When Ba3Mo2O9 (space group R-3c) is calculated with r2SCAN, the volume is 14.7 Å³ per atom.
We ran rSCAN on Y₂VAsO₈ (100) (space group I4̄m2) (3.5 Å film) and found that its calculated smallest direct gap is 4.125 eV.
We ran HISS on Ga₂V₂O₇ (110) (space group C2/m) (9.7 Å film) and found that its ionization potential is 5.69 eV.
We ran HSE06 on a neutral nitrogen vacancy (V_{N}) in ordered Sc₁.₅Al₀.₅N (space group P6₃/mmc) (48-atom cell, from the pure elements) (remark: doubtful: it includes the strain energy of another functional's geometry) and found that its defect formation energy is 4.73 eV.
Measurements on Ba2CuGe2O7 (P-421m) find a = 8.466, c = 5.445 Å (tetragonal, non-centrosymmetric, X-ray diffraction). When Ba₂CuGe₂O₇ (space group P4̄2₁m) is calculated with HSE06, the lattice constant a is 8.499 Å, the lattice constant c is 5.454 Å, the density is 5.019 g/cm³, the mean distance to the nearest neighbour is 1.916 Å and the shortest distance between two atoms is 1.723 Å.
When P substituting for As in Hf6MnAs2 (space group P-62m) (1 in 6) is calculated with r2SCAN, the substitution energy is -0.32 eV.
We ran MACE-MPA-0 (machine-learned potential) on V₅Sn (space group Cmmm) and found that its shear modulus (Hill average) is 59.08 GPa, its Young's modulus (Hill average) is 155.6 GPa, its highest zone-centre vibration of the computed cell is 272.8 cm⁻¹, its Poisson's ratio (Hill average) is 0.317, its longitudinal speed of sound in a polycrystal is 5.594 km/s and its transverse speed of sound in a polycrystal is 2.897 km/s.
We ran r2SCAN on Ti₅Zn₄Al (space group P4/mmm) (remark: doubtful) and found that its lowest optical phonon at the zone centre (negative if imaginary) is 70.76 cm⁻¹.
When the (11-20) surface of 4H-Ag (space group P63/mmc) (5.7 Å film) is calculated with HSE03 (remark: doubtful), the density of states within about 0.2 eV of the Fermi level is 0.404 states/eV per atom.
We ran r²SCAN+rVV10 on Co₃Pt₄Cu (110) (space group P4/mmm) (9.5 Å film) and found that its work function is 5.14 eV.
We ran r2SCAN on Pd₂AuAg₂In₂ (100) (space group C2/m) (9.1 Å film) and found that its mean distance to the nearest neighbour is 2.751 Å, its distance between the film's outermost nuclei is 8.331 Å and its shortest distance between two atoms is 2.666 Å.
When L10 NiMn (space group P4/mmm) is calculated with mBEEF, the density of states within about 0.4 eV of the Fermi level is 0.489 states/eV per atom, the spin polarisation near the Fermi level is -37.12 % and the largest spin moment on one atom is 3.825 μB.
When indium replacing mercury (In_{Hg}) in Na₂HgSnSe₄ (space group I4̄) (1 in 4) is calculated with MACE-MPA-0 (machine-learned potential), the substitution energy is -0.74 eV.
We ran MACE-MPA-0+D3(BJ) (machine-learned potential) on a neutral cadmium vacancy (V_{Cd}) in ordered Mg₀.₂₅Cd₀.₂₅Zn₀.₅O (space group R3m) (32-atom cell, from the pure elements) and found that its defect formation energy is 3.82 eV.
When a neutral interstitial fluorine atom (Fᵢ) in Ga₂O₃ (gallia) (space group P6₃/mmc) (40-atom cell) is calculated with LMBJ, the net spin moment of the cell is 1 μB and the largest spin moment on one atom is 0.754 μB.
When WSb₂S (010) (space group C2/m) (7.9 Å film) is calculated with PBEsol, the work function is 4.33 eV.